DFT results

With DFT (PBEsol), we obtain for PbSn2In3Na2 (Pmmm) a computed band gap of 0.0 eV.
Calculations on parascandolaite (MgKF3) ((001) plane strained biaxially by +2.4%) with DFT (PBE) (remark: without LO-TO splitting) yield a top optical phonon of 471 cm⁻¹. Experimentally, unstrained MgKF3 (cubic perovskite, Pm-3m) has a highest zone-centre phonon of 498 cm⁻¹ (highest of three infrared-active f1u modes, infrared absorption).
With PET-OMAD-S+D3(BJ) (machine-learned potential), we obtain for ZnBaAsF (P4/nmm) (uniaxial strain ∥ [100]: -1.6%) a volume of 20 Å³ per atom.
With DFT (PBE), we obtain for Ti4TeS3 (P-6m2) a density of states within about 0.2 eV of the Fermi level of 0.629 states/eV per atom.
With GFN1-xTB (tight binding), we obtain for SnGeSi4N8 (Pm) a hole mass (harmonic mean over directions) of 2.151 m_e.
With DFT (PBE), we obtain for ZrTiO4 (P21) (remark: doubtful) a hole mass (harmonic mean over directions) of 3.464 m_e.
With GFN1-xTB (tight binding), we obtain for VW3S8 (Imm2) (uniaxial strain ∥ [100]: +1%) a volume of 17 Å³ per atom.
With DFT (PBE), we obtain for zabuyelite (Li2CO3) (C2/c) a computed smallest direct gap of 5.213 eV. Measurements on it find an optical gap of 7.5 eV (roughly, between 7.1 and 7.6 eV by the onset's assumed shape, at 295 K, by reflection electron energy loss spectroscopy).
With DFT (PBE), we obtain for Ga2AgLiSi2 (P-3m1) a density of 4.777 g/cm³, a mean distance to the nearest neighbour of 2.595 Å, a lattice constant a of 4.166 Å, a lattice constant c of 7.180 Å and a mean distance from the Ga site to its 3 nearest neighbours of 2.473 Å.
With DFT (PBEsol), we obtain for Pt2Hf2S7Se (Cm) (at the lattice parameters of Hf2Sn2S7Se) (remark: doubtful) a hole mass (harmonic mean over directions) of 1.149 m_e.
With DFT (PBEsol), we obtain for In4N2PSb (Cm) ((001) biaxial strain, ε_∥ = +2%, ε_⊥ = 0) a density of states within about 0.2 eV of the Fermi level of 0.231 states/eV per atom, an energy relative to the unstrained cell of 8.332 meV/atom and a mean in-plane stress, positive in tension of 2.961 GPa.
With DFT (PBE), we obtain for Mo6CoIr (Pm-3) a volume of 15 Å³ per atom.
Calculations on Cr3RbP5O19 (Cm) with PBE+U yield a net moment of 0.2 μB per atom.
Calculations on ZnMgO2 (Cm) (uniaxial strain ∥ [010]: +2.4%) with rigid-ion Morse (force field) yield an energy relative to the unstrained cell of 1.704 meV/atom and a uniaxial stress, positive in tension of 1.815 GPa.
With DFT (PBEsol), we obtain for Ga6SbAs5 (P3m1) (+1.5% biaxial strain in the (11-20) plane) a strain normal to the (11-20) plane of -0.965 %.
Calculations on Sn2CO6 (C222) with DFT (PBE) yield a density of 3.808 g/cm³, a mean distance to the nearest neighbour of 1.640 Å, a lattice constant a of 5.438 Å, a lattice constant b of 9.138 Å, a lattice constant c of 6.063 Å and a mean distance from the Sn site to its 4 nearest neighbours of 1.948 Å.